Relaxed structures from a DFT study of interstitial As in Y3Al5O12 (Ia-3d)

They can include metastable forms and reference structures, such as a clean host or a free molecule. Learned potentials proposed many of the starting structures, and made any amorphous part.

A periodic cell (Al20AsO48Y12, charge +3), relaxed in r2SCAN with forces of up to 0.25 eV/Å left:
81
Lattice="6.0052 6.0052 -6.0052 6.0052 6.0052 6.0052 6.0052 -6.0052 -6.0052" pbc="T T T"
O 11.556 0.67 -9.992
O 13.231 2.409 -8.654
Al 10.906 0.83 -8.31
O 9.261 1.269 -8.32
Al 12.069 3.121 -7.545
O 8.357 3.42 -7.198
O 11.36 1.729 -6.684
O 7.789 -0.423 -6.632
O 6.587 -4.202 -6.366
O 12.598 4.236 -6.352
Y 14.884 4.503 -6.111
Al 9.03 -1.507 -6.023
Y 8.941 1.497 -6.045
Al 8.964 4.505 -5.957
Al 11.97 6.029 -5.952
O 6.668 1.73 -5.728
O 10.205 -0.32 -5.375
O 7.708 5.644 -5.375
O 13.775 6.38 -5.381
O 8.427 -2.634 -4.798
O 14.375 2.589 -4.789
O 9.612 3.317 -4.783
Y 6.018 -2.95 -4.539
Y 11.981 3.013 -4.51
O 6.338 -0.586 -4.198
O 12.343 0.662 -4.223
O 11.654 5.377 -4.212
Al 6.676 2.171 -4.083
As 5.09 4.504 -3.893
O 15.334 4.639 -3.741
O 8.302 1.271 -3.628
O 9.394 7.203 -3.61
O 4.997 2.318 -3.429
O 7.348 3.587 -3.295
O 13.189 8.395 -3.317
Y 4.443 -0.055 -2.966
Y 10.475 -0.016 -3.007
Al 14.854 2.912 -2.981
Y 7.623 5.979 -2.958
Al 10.556 6.016 -3.002
Y 13.546 6.011 -3.007
Al 9.036 8.978 -3.018
Al 7.443 -0.123 -2.919
Al 9.083 3.054 -2.912
O 13.164 3.582 -2.654
O 4.785 -2.422 -2.645
O 10.764 2.335 -2.645
O 8.635 -1.24 -2.391
O 2.615 1.194 -2.393
O 9.451 4.799 -2.367
O 6.336 0.585 -1.754
O 11.672 6.613 -1.799
O 5.687 5.419 -1.635
Al 11.961 2.991 -1.509
Y 6.023 3.024 -1.365
Y 11.98 8.996 -1.441
O 3.607 3.359 -1.274
O 8.419 2.645 -1.167
O 9.605 8.628 -1.213
O 4.185 -0.375 -0.556
O 10.199 0.409 -0.615
O 7.814 6.359 -0.564
O 11.386 4.204 -0.379
Al 12.007 0.084 -0.134
Al 11.999 5.957 -0.061
Y 2.996 1.496 0.019
Y 9.031 4.506 0.047
Al 9.045 7.492 0.016
Al 8.999 1.51 0.061
Al 6.071 5.948 0.101
O 11.248 10.37 0.347
O 5.373 1.799 0.409
O 6.615 4.202 0.466
O 10.256 6.362 0.617
O 9.599 2.641 1.272
Al 5.981 2.987 1.572
O 8.604 4.798 2.403
O 4.771 3.625 2.671
Al 8.921 3.046 3.016
Al 7.474 6.011 2.978
O 6.328 5.42 4.181

A periodic cell (Al40AsO96Y24, charge +3), relaxed in r2SCAN:
161
Lattice="0 0 -12.0104 0 12.0104 0 12.0104 0 0" pbc="T T T"
Al 0.006 0.001 -12.008
Al 6.006 0.014 -11.975
Y 2.994 1.49 -11.995
Al 9.024 1.502 -11.98
Y 9.052 4.503 -11.966
Al 9.038 7.506 -11.995
Al 3.012 10.511 -12.002
Y 9.054 10.509 -11.964
Al 6.08 5.941 -11.917
Y 2.859 7.526 -11.937
O 5.4 1.799 -11.616
O 6.637 4.194 -11.555
O 0.594 7.788 -11.63
O 11.408 10.226 -11.642
O 7.797 0.378 -11.391
O 4.223 5.67 -11.425
O 10.249 6.373 -11.398
O 1.795 11.644 -11.409
O 9.62 2.634 -10.769
O 2.439 3.369 -10.831
O 8.401 8.631 -10.791
O 3.641 9.356 -10.811
Y 0.006 2.999 -10.514
Y 6.013 9.021 -10.497
Al 11.999 9.014 -10.503
Al 6.004 2.98 -10.443
O 11.646 0.605 -10.228
O 0.365 5.39 -10.231
O 6.364 6.661 -10.244
O 5.632 11.397 -10.225
O 3.371 1.209 -9.632
O 8.634 4.805 -9.625
O 2.611 7.228 -9.605
O 9.376 10.792 -9.61
O 4.785 3.617 -9.353
O 10.79 8.403 -9.372
O 1.219 9.613 -9.387
O 7.214 2.386 -9.323
Y 7.507 -0.001 -9.015
Al 3.011 2.985 -9.039
Al 9.003 3.022 -9.007
Al 1.474 6.013 -9.017
Y 4.47 6.01 -9.042
Al 7.511 6.026 -9.036
Y 10.504 6.009 -9.001
Al 2.998 9.014 -8.996
Al 9.01 9.007 -9.002
Y 1.499 12.007 -9.008
Al 4.493 12.003 -9.019
Al 10.515 12.004 -9.019
O 1.223 2.409 -8.654
O 4.787 8.396 -8.655
O 7.205 9.607 -8.662
O 10.787 3.618 -8.642
O 9.388 1.22 -8.414
O 2.613 4.789 -8.441
O 8.624 7.226 -8.39
O 3.371 10.788 -8.408
O 5.622 0.6 -7.811
O 6.364 5.409 -7.84
O 0.353 6.6 -7.786
O 11.632 11.405 -7.789
Y 5.992 2.992 -7.467
Al 12.001 2.995 -7.534
Y 0 9.011 -7.509
Al 5.989 9.019 -7.53
O 3.607 2.63 -7.231
O 8.395 3.401 -7.225
O 2.389 8.646 -7.213
O 9.609 9.374 -7.213
O 1.795 0.362 -6.619
O 10.187 5.639 -6.569
O 4.204 6.418 -6.636
O 7.803 11.61 -6.64
O 11.412 1.779 -6.397
O 0.567 4.22 -6.395
O 6.585 7.813 -6.368
O 5.403 10.22 -6.386
Y 2.832 4.504 -6.176
Al 6.01 6.092 -6.181
Y 9.081 1.482 -6.148
Al 6.002 11.978 -6.075
Al 3.023 1.484 -6.016
Al 8.966 4.506 -5.978
Al 11.979 6.023 -5.997
Al 2.992 7.524 -5.985
Y 9.023 7.518 -6.014
Y 2.992 10.509 -6.016
Al 9.016 10.507 -5.996
Al 0.012 12.004 -6.009
O 6.695 1.74 -5.758
O 5.243 4.373 -5.675
O 11.386 7.798 -5.636
O 0.6 10.23 -5.636
O 4.241 0.356 -5.41
O 7.701 5.64 -5.387
O 1.776 6.378 -5.402
O 10.207 11.663 -5.367
O 2.372 2.59 -4.804
O 9.593 3.338 -4.785
O 3.599 8.651 -4.767
O 8.401 9.38 -4.777
Y 11.977 2.998 -4.538
Al 11.999 9.015 -4.514
Y 6.014 9.051 -4.532
O 0.352 0.612 -4.22
O 11.666 5.391 -4.223
O 6.362 11.428 -4.203
Al 6.738 2.172 -4.111
O 5.55 6.694 -3.953
As 5.092 4.509 -3.914
O 3.331 4.637 -3.765
O 8.326 1.266 -3.633
O 9.403 7.209 -3.608
O 2.622 10.798 -3.604
O 5.056 2.302 -3.451
O 1.197 8.408 -3.386
O 10.792 9.62 -3.376
O 7.365 3.596 -3.297
Al 2.828 2.916 -2.998
Y 1.54 6.016 -3.016
Y 7.622 5.987 -2.974
Al 10.575 6.028 -3.003
Al 2.933 9.041 -3.005
Al 9.043 8.993 -3.002
Al 1.477 11.999 -3.019
Y 4.477 11.969 -2.992
Y 10.521 11.997 -2.994
Al 9.1 3.066 -2.928
Al 7.479 11.88 -2.915
O 10.774 2.347 -2.643
O 1.168 3.598 -2.644
O 7.246 8.416 -2.64
O 4.805 9.588 -2.645
O 2.638 1.194 -2.421
O 9.464 4.813 -2.371
O 8.673 10.774 -2.368
Al 4.897 6.839 -2.266
O 3.25 7.268 -2.312
O 6.369 0.588 -1.76
O 11.696 6.622 -1.793
O 0.345 11.411 -1.803
O 5.711 5.413 -1.642
Al 11.982 2.982 -1.497
Y 12.004 9.008 -1.501
Al 6.093 9.138 -1.529
Y 6.032 3.019 -1.388
O 3.621 3.369 -1.307
O 8.44 2.644 -1.185
O 9.627 8.629 -1.211
O 2.367 9.408 -1.204
O 5.375 7.743 -0.679
O 10.227 0.376 -0.606
O 1.783 5.607 -0.612
O 7.823 6.363 -0.569
O 4.231 11.638 -0.606
O 0.617 1.782 -0.384
O 11.393 4.202 -0.374
O 6.641 10.244 -0.334
Al 3.029 4.502 -0.041
Al 0.001 5.986 -0.004

A periodic cell (Al20AsO48Y12, charge +4, atomic moments summing to 0.9 μB), relaxed in r2SCAN with forces of up to 0.23 eV/Å left:
81
Lattice="6.0052 6.0052 -6.0052 6.0052 6.0052 6.0052 6.0052 -6.0052 -6.0052" pbc="T T T"
O 11.527 0.468 -10
O 13.209 2.366 -8.686
Al 10.892 0.8 -8.31
O 9.262 1.268 -8.332
Al 12.071 3.095 -7.555
O 8.362 3.415 -7.201
O 11.369 1.682 -6.712
O 7.786 -0.418 -6.628
O 12.594 4.225 -6.371
O 6.571 -4.195 -6.342
Y 14.883 4.502 -6.11
Al 9.027 -1.507 -6.025
Y 8.94 1.497 -6.047
Al 8.963 4.506 -5.96
Al 11.968 6.019 -5.947
O 6.657 1.73 -5.728
O 10.21 -0.322 -5.388
O 7.724 5.659 -5.374
O 13.778 6.373 -5.397
O 8.423 -2.624 -4.79
O 14.375 2.617 -4.78
O 9.599 3.319 -4.779
Y 6.041 -2.896 -4.552
Y 11.984 3.011 -4.501
O 6.329 -0.575 -4.194
O 12.347 0.655 -4.228
O 11.66 5.363 -4.21
Al 6.677 2.198 -4.097
As 5.117 4.501 -3.866
O 15.399 4.651 -3.684
O 8.275 1.317 -3.618
O 9.414 7.217 -3.608
O 4.988 2.519 -3.459
O 7.28 3.659 -3.323
O 13.189 8.387 -3.317
Y 10.484 -0.013 -3.004
Al 14.855 2.917 -2.964
Al 10.566 6.016 -3.005
Y 13.542 6.01 -3
Y 4.431 -0.107 -2.942
Al 7.433 -0.097 -2.916
Al 9.083 3.069 -2.922
Y 7.664 6.014 -2.945
O 4.789 -2.43 -2.654
O 10.76 2.342 -2.641
O 13.168 3.585 -2.647
O 8.615 -1.229 -2.394
O 2.638 1.187 -2.409
O 9.446 4.806 -2.373
O 6.305 0.628 -1.775
O 11.671 6.622 -1.799
O 5.66 5.344 -1.703
Al 11.958 2.995 -1.505
Y 11.988 8.998 -1.446
Y 6.037 2.987 -1.322
O 3.608 3.343 -1.257
O 8.415 2.649 -1.182
O 9.588 8.635 -1.211
O 4.193 -0.384 -0.56
O 10.208 0.379 -0.613
O 7.799 6.354 -0.568
O 11.379 4.222 -0.385
Al 12.024 0.079 -0.132
Al 11.99 5.971 -0.066
Y 3.003 1.497 0.026
Al 9.01 1.503 0.046
Y 9.033 4.503 0.049
Al 9.028 7.5 0.026
Al 6.061 5.933 0.1
O 5.375 1.786 0.431
O 11.304 10.354 0.412
O 6.609 4.196 0.462
O 10.246 6.381 0.641
O 9.625 2.623 1.262
Al 5.977 2.987 1.583
O 8.598 4.782 2.395
O 4.773 3.64 2.678
Al 3.036 2.984 2.984
Al 8.918 3.032 3.008
Al 7.478 6.007 2.975
O 6.335 5.417 4.186

A periodic cell (Al40AsO96Y24, charge +4, atomic moments summing to 0.9 μB), relaxed in r2SCAN:
161
Lattice="0 0 -12.0104 0 12.0104 0 12.0104 0 0" pbc="T T T"
Al 0.005 -0.001 -12.009
Al 5.991 0 -11.972
Y 2.987 1.483 -11.982
Al 9.019 1.501 -11.998
Y 9.064 4.504 -11.954
Al 9.021 7.507 -12
Al 3.006 10.5 -11.998
Y 9.051 10.509 -11.966
Al 6.072 5.919 -11.914
Y 2.841 7.517 -11.926
O 5.393 1.784 -11.599
O 6.635 4.181 -11.556
O 0.59 7.788 -11.631
O 11.402 10.223 -11.647
O 7.783 0.376 -11.422
O 4.226 5.661 -11.444
O 10.237 6.378 -11.41
O 1.793 11.637 -11.407
O 9.608 2.63 -10.782
O 2.432 3.366 -10.823
O 8.389 8.63 -10.793
O 3.648 9.342 -10.814
Y 0.008 2.998 -10.511
Y 6.016 9.02 -10.49
Al 11.996 9.013 -10.501
Al 5.998 2.972 -10.436
O 11.647 0.606 -10.233
O 0.359 5.392 -10.233
O 6.36 6.651 -10.248
O 5.634 11.386 -10.225
O 3.372 1.207 -9.625
O 8.633 4.804 -9.629
O 2.614 7.219 -9.608
O 9.372 10.795 -9.617
O 4.781 3.619 -9.353
O 10.785 8.402 -9.372
O 1.221 9.606 -9.385
O 7.215 2.381 -9.323
Al 3.008 2.983 -9.034
Al 9.005 3.021 -9.012
Al 1.469 6.01 -9.018
Y 4.47 6.004 -9.041
Al 7.51 6.022 -9.037
Y 10.507 6.01 -9
Al 2.999 9.006 -8.994
Al 9.01 9.008 -9.003
Y 1.496 12.003 -9.004
Al 4.493 11.997 -9.019
Y 7.505 12.007 -9.017
Al 10.518 12.005 -9.023
O 7.202 9.604 -8.655
O 1.225 2.404 -8.65
O 10.786 3.616 -8.649
O 4.788 8.387 -8.646
O 9.387 1.219 -8.419
O 2.611 4.788 -8.435
O 8.617 7.227 -8.388
O 3.372 10.781 -8.409
O 5.618 0.604 -7.812
O 6.364 5.403 -7.837
O 0.358 6.604 -7.783
O 11.633 11.412 -7.787
Y 5.997 2.989 -7.476
Al 12.001 2.998 -7.539
Y 0.004 9.014 -7.512
Al 5.985 9.02 -7.524
O 3.621 2.64 -7.22
O 8.394 3.406 -7.229
O 2.402 8.635 -7.204
O 9.613 9.381 -7.216
O 1.804 0.372 -6.607
O 10.196 5.642 -6.576
O 4.214 6.383 -6.625
O 7.803 11.621 -6.641
O 11.411 1.789 -6.394
O 0.573 4.22 -6.398
O 5.398 10.238 -6.392
O 6.563 7.82 -6.339
Y 9.093 1.491 -6.167
Y 2.829 4.503 -6.18
Al 6.029 6.086 -6.183
Al 5.998 11.991 -6.081
Al 0.015 0.002 -6.009
Al 3.028 1.498 -6.001
Al 8.97 4.516 -5.988
Al 11.985 6.024 -6.001
Al 3.008 7.51 -5.98
Y 9.037 7.525 -6.021
Y 2.983 10.509 -6.026
Al 9.021 10.518 -6.002
O 6.688 1.74 -5.762
O 5.315 4.361 -5.613
O 11.394 7.8 -5.636
O 0.6 10.238 -5.636
O 4.244 0.374 -5.374
O 7.721 5.665 -5.394
O 1.789 6.368 -5.388
O 10.205 11.675 -5.361
O 2.383 2.625 -4.795
O 9.575 3.347 -4.782
O 3.635 8.633 -4.764
O 8.401 9.391 -4.784
Y 11.976 3.003 -4.538
Al 12 9.021 -4.515
Y 6.031 9.11 -4.547
O 0.362 0.621 -4.22
O 11.667 5.389 -4.227
O 6.359 11.432 -4.201
Al 6.756 2.226 -4.14
O 5.508 6.48 -3.956
As 5.118 4.505 -3.89
O 3.395 4.646 -3.694
O 8.296 1.323 -3.622
O 9.42 7.224 -3.615
O 2.617 10.781 -3.61
O 5.053 2.521 -3.498
O 1.197 8.404 -3.39
O 10.794 9.631 -3.374
O 7.32 3.679 -3.326
Al 2.825 2.921 -2.979
Y 1.532 6.018 -3.011
Y 7.661 6.024 -2.962
Al 10.584 6.035 -3.01
Al 2.928 9.027 -3.01
Al 9.047 9.007 -3.018
Y 4.461 11.911 -2.978
Al 1.485 11.998 -3.024
Y 10.529 12 -2.993
Al 9.104 3.088 -2.936
Al 7.471 11.912 -2.918
O 7.219 8.38 -2.68
O 10.771 2.357 -2.648
O 1.172 3.604 -2.644
O 4.808 9.587 -2.648
O 2.668 1.188 -2.444
O 9.464 4.827 -2.373
O 8.655 10.788 -2.382
Al 4.869 6.783 -2.251
O 3.247 7.268 -2.32
O 6.329 0.626 -1.789
O 11.696 6.626 -1.793
O 0.353 11.414 -1.806
O 5.683 5.33 -1.689
Al 11.981 2.986 -1.498
Y 12.004 9.009 -1.503
Al 6.09 9.106 -1.537
Y 6.046 2.983 -1.348
O 3.614 3.343 -1.287
O 8.425 2.655 -1.204
O 9.597 8.632 -1.225
O 2.367 9.397 -1.205
O 5.385 7.686 -0.712
O 10.225 0.377 -0.619
O 1.78 5.602 -0.614
O 7.804 6.353 -0.583
O 4.224 11.627 -0.607
O 0.621 1.78 -0.392
O 11.39 4.204 -0.375
O 6.627 10.23 -0.353
Al 3.02 4.492 -0.038
Al 12.007 5.986 -0.003
